Simulation summary

HgCu$_{2}$SiS$_{4}$ (space group #7)
functional: HSE
cell volume per atom: 19.6 Å³ per atom

CdMg$_{5}$Te$_{6}$ (space group #157)
functional: r²SCAN
cell volume per atom: 34.0 Å³ per atom

WNi$_{4}$ (space group #87)
functional: PET-OMat-S (machine-learned potential)
cell volume per atom: 11.7 Å³ per atom
experiment: volume = 11.67 Å³/atom (diffraction)

PtNiGe (space group #216)
functional: PET-OMat-S (machine-learned potential)
cell volume per atom: 15.4 Å³ per atom

Mg$_{2}$K$_{2}$Si$_{2}$O$_{7}$ (space group #162), at 3 GPa
functional: r²SCAN
cell volume per atom: 11.1 Å³ per atom

Ba3ZnN2O (space group P4/mmm)
functional: revTPSS
cell volume per atom: 21.9 Å³ per atom

Nb$_{2}$PbO$_{6}$ (space group #12)
functional: GGA-PBEsol
cell volume per atom: 14.7 Å³ per atom
experiment: Nb2PbO6 (R3m): volume = 13.62 Å³/atom (diffraction)

Te (space group #221), at 1.5 GPa
functional: MS-PBEl
cell volume per atom: 30.9 Å³ per atom
experiment: Te (P3221) at ambient pressure: volume = 33.77 Å³/atom (diffraction)

ordered In$_{0.5}$Al$_{0.5}$P (space group #156), -2.25% uniaxial strain along [0001]
functional: DFT-LDA
cell volume per atom: 22.0 Å³ per atom

MgOF (space group #12)
functional: GGA-PBEsol
cell volume per atom: 9.9 Å³ per atom

Ni$_{2}$RuV (space group #123)
functional: SOGGA
cell volume per atom: 11.5 Å³ per atom

Ag$_{2}$InYSr$_{2}$Se$_{6}$ (space group #8)
functional: GGA-PBEsol
cell volume per atom: 24.8 Å³ per atom